Simulation summary

Lu2TeS in R3m
functional: r²SCAN+D3(BJ)-ATM
mean atomic volume: 23 Å³ per atom

PdS in P42/mmc
functional: PET-OMAD-S (machine-learned potential)
mean atomic volume: 18 Å³ per atom
lab value: PdS (P42/m): volume = 17.07 Å³/atom (diffraction)